Computed values

PET-MAD-S 1.6 (machine-learned potential) run on Ba2Au6ZnGa in R-3m finished: G_Hill = 19.25 GPa, VRH Young's modulus = 53.00 GPa, elastic stiffness c11 = 110.4 GPa, elastic stiffness c12 = 56.79 GPa, elastic stiffness c13 = 55.82 GPa, elastic stiffness c33 = 91.25 GPa
WC run on CaCrF5 in C2/m, Fe substituting for Cr (site 1 of 2), sublattice concentration 1/4 finished: total spin magnetic moment of the cell = 2 Bohr magnetons, max. atomic spin moment ms = 4.131 Bohr magnetons
hybrid DFT (HSE06) run on potassium tetrafluoropalladate(II) in P4/mmm, neutral Pd-site vacancy, 28-atom host supercell finished: calculated E_gap (HOMO-LUMO) = 0.499 eV, total spin magnetic moment of the cell = 2 Bohr magnetons, max. atomic spin moment ms = 0.412 Bohr magnetons
DFT (LDA) run on BeHgS2 in R3m finished: calculated largest eigenvalue gap in the neighborhood of the Fermi level = 0.734 eV, calculated E_gap (HOMO-LUMO) = 0.734 eV
DFT-PBEsol run on LaRhGe(001) surface in C2/m, 15.6 Å thick film finished: vacuum work function = 2.55 eV
GAM run on NbPt2, (110) film, about 10 Å thick finished: DOS within ~0.2 eV of EF = 0.714 states/eV per atom
DFT-PBEsol run on BaSr3Zn3F14 in P31m finished: E_form = -3.22 eV atom⁻¹
DFT (r2SCAN) run on ordered SnGe1.5Si0.5N4 in Imm2, neutral Si on the Ge site (4-fold site), 28-atom host supercell finished: mean outward displacement of first-shell atoms from the defect site = -0.083 Å, displacement d_max of the most displaced host atom = 0.084 Å
HISS run on L12 NbRu3 in Pm-3m, Ag substituting for Nb, sublattice concentration 1/8 finished: DOS within ~0.4 eV of EF = 0.747 states/eV per atom
DFT-PBEsol run on molybdenum monophosphide in P3m1, Fe substituting for Mo, sublattice concentration 1/18 finished: substitution energy = 1.11 eV
SG4 run on SrLa2Ag2Al7 in C2/m, Cd substituting for Ag, 1 in 6 (remark: doubtful: it includes the strain energy of another functional's geometry) finished: substitution energy = 0.25 eV
r2SCAN+D3(BJ)-ATM run on ZnInGeAs3 in Cm finished: E_form = -0.24 eV atom⁻¹
r2SCAN+SOC run on LaPd2Sn2(110) surface in C2/m, 13.0 Å thick film finished: DOS within ~0.2 eV of EF = 0.478 states/eV per atom
DFT (r2SCAN) run on Ca2Ti3O8 in C2/m, Sc substituting for Ca, 1 in 8 (remark: doubtful) finished: total spin magnetic moment of the cell = 0.401 Bohr magnetons, max. atomic spin moment ms = 0.027 Bohr magnetons
DFT-PBEsol run on ZrCo6Si6 in P6/mmm finished: elastic stiffness c33 = 516.9 GPa, elastic stiffness c44 = 127.2 GPa, isotropic Poisson ratio (VRH) = 0.238, speed of sound (longitudinal, polycrystalline) = 7.799 km s⁻¹, polycrystalline transverse sound velocity = 4.571 km s⁻¹, elastic Debye temperature θD = 664.5 K
PET-OMat-S (machine-learned potential) run on Pd6Ge2As in P-62m (remark: without LO-TO splitting) finished: highest optical phonon frequency at Γ = 217 cm-1
DFT (r2SCAN) run on NiRh2S4 in I4_1/amd, P substituting for S, sublattice concentration 1/16 finished: substitution energy = 0.37 eV
DFT (r2SCAN) run on TaV5Si2 in P-4m2 finished: E_form = -0.44 eV atom⁻¹
vdW-DF-C09 run on Sc4SbTe3 in Cmmm, Bi substituting for Sb, sublattice concentration 1/4 (remark: doubtful: it includes the strain energy of another functional's geometry) finished: substitution energy = 0.66 eV
DFT (LDA) run on MgAl2Se4 in I-42m, Br substituting for Se, sublattice concentration 1/20 (remark: doubtful: it includes the strain energy of another functional's geometry) finished: substitution energy = 1.07 eV
hybrid DFT (HSE06) run on LaCu2F6(110) surface in C2/m, 7.4 Å thick film finished: ionization potential = 5.16 eV
DFT (r2SCAN) run on Fr2YInI6 in Fm-3m, Br substituting for I, sublattice concentration 1/24 finished: substitution energy = -0.53 eV
DFT-PBEsol run on Sc8AgGa2 in C2/m finished: E_form = -0.27 eV atom⁻¹
HLE16 run on LiYB4H16 in P-42m, neutral B-site vacancy, 44-atom host supercell finished: total spin magnetic moment of the cell = 0.998 Bohr magnetons, max. atomic spin moment ms = 0.559 Bohr magnetons
DFT-PBEsol run on CaY2Pd(110) surface in P4/mmm, 5.0 Å thick film finished: calculated bandgap = 0.00 eV
r2SCAN+rVV10 run on Al4Zr2C5 in R-3m, Pt substituting for Al (site 2 of 2), 25% Pt substitution finished: DOS within ~0.4 eV of EF = 0.153 states/eV per atom
DFT-PBEsol run on ScAgGa in P-6m2, Pd substituting for Ag, 25% Pd substitution finished: DOS within ~0.4 eV of EF = 0.623 states/eV per atom
DFT-PBEsol run on InAl4As3Sb2 in C2, (100) surface, 4.7 Å film finished: ionization potential = 4.76 eV
r2SCAN0 run on trigonal lithium metaniobate, Zn substituting for Li, sublattice concentration 1/8 finished: calculated E_gap (HOMO-LUMO) = 0.000 eV
HSE03 run on CaNi2 in P63/mmc, (10-10) surface, 8.6 Å film finished: calculated bandgap = 0.00 eV; vs measured: bulk CaNi2 (Fd-3m): band gap 0 eV (a metal, no gap)
vdW-DF3-opt2 run on Li2Mg2BiAs in P-4m2, Cd substituting for Mg, sublattice concentration 1/8 finished: calculated largest eigenvalue gap in the neighborhood of the Fermi level = 0.392 eV, calculated E_gap (HOMO-LUMO) = 0.392 eV
r2SCAN+rVV10 run on RuCo3Ge3Si in R3, neutral Si on the Ru site, 32-atom host supercell finished: DOS within ~0.4 eV of EF = 0.410 states/eV per atom, spin polarisation near the Fermi level = -5.50 %, total spin magnetic moment of the cell = 5.122 Bohr magnetons, max. atomic spin moment ms = 1.077 Bohr magnetons